* Fe2Co2Al in R-3m: HSE03 magnetic moment 1.77 μB per atom
* MoSi3C4 in Fmm2, Amm2 atomic arrangement: GFN1-xTB (tight binding) density of states N(E) averaged over approximately EF ± 0.4 eV 0.691 states/eV per atom, energy relative to the ordered Pmm2 structure 144.2 meV atom⁻¹
* Au4GeSb3 in Pm-3m: DFT (r2SCAN) density of states N(E) averaged over approximately EF ± 0.2 eV 0.446 states/eV per atom
* Ru2Ge3 in C2/c: PET-OMat-S (machine-learned potential) minimum optical phonon frequency ω_min at the Γ point (imaginary modes negative) 82.79 cm^-1
* IrMnO4 in P2/m: r2SCAN+rVV10 (remark: doubtful) magnetic moment 0.33 μB per atom
* BiCd2AcO6 in R3, R3 ordering, 71% unlike pairs: DFT (r2SCAN) average volume per atom 15.3 Å^3/atom
* Pb3BaS4 in P4/mmm: DFT (LDA) effective mass of electrons 0.16 m0
* NiFeZr4As2 in Pm: DFT (PBEsol) density of states N(E) averaged over approximately EF ± 0.2 eV 0.818 states/eV per atom
* CsPbBr3 in P4/mbm, -3% uniaxial strain along [100], other dimensions held: r2SCANh calculated smallest direct gap 2.613 eV
* InAlFe3Si3 in P-1, (001) in-plane biaxial strain of +2%, no out-of-plane cell relaxation: evGW0@r2SCAN (remark: doubtful) calculated energy gap 0.78 eV
* C6H22Br4N2Sn in P-1, under 4 GPa: HSE06+D3(BJ) average volume per atom 9.4 Å^3/atom
* RhZnSi2 in P4/nmm, +3% uniaxial strain parallel to [010]: mBEEF density of states N(E) averaged over approximately EF ± 0.2 eV 0.285 states/eV per atom
* Pr2Zr2O5S2 in I4/mmm, +1.5% biaxial strain in the (001) plane: PET-OMat-S (machine-learned potential) average volume per atom 18.2 Å^3/atom
* Rh3Ni in R-3m, on the lattice of Co3Ni: DFT (LDA) density of states N(E) averaged over approximately EF ± 0.2 eV 1.231 states/eV per atom, Fermi velocity averaged over the Fermi surface 4.355 10⁵ m/s, highest spin moment of any atom 0.000 Bohr magnetons
* CuCoRuTa in Pmmm: PBEsol+DMFT largest paramagnetic-state d-shell local moment at long times 0.458 Bohr magnetons, instantaneous d-shell moment (maximum over sites) 1.470 Bohr magnetons, quasiparticle mass renormalisation 1.554
* PtCaO3 in P6_3mc: DFT (r2SCAN) average volume per atom 14.2 Å^3/atom [measured: PtCaO3 (Cmcm): volume = 11.40 Å³/atom (diffraction)]